First-principles data

| compound | symmetry | theory | single-crystal elastic constant C33 [GPa] | single-crystal elastic constant C44 [GPa] | single-crystal elastic constant C66 [GPa] | measured |
|---|---|---|---|---|---|---|
| K2SO4 | Pnma, #62 | optB86b-vdW | 62.1 | 14.9 | 21.1 | - |
| tetragonal WSi2 | - | BLYP | 446 | 166 | 163 | C33 552.3 GPa, C44 211.6 GPa, C66 217.5 GPa |